First-principles data

- KMg4PAs2 in P4/mmm, tetragonal: PET-MAD-S 1.6+D3(BJ) (machine-learned potential) cell volume per atom 24 Å3/atom
- Ta in Im-3m, +1.2% uniaxial strain along [111]: HSE06 computed band gap Eg 0.0 eV [experimental value: unstrained Ta (Im-3m): band gap = 0 eV (a metal, no gap)]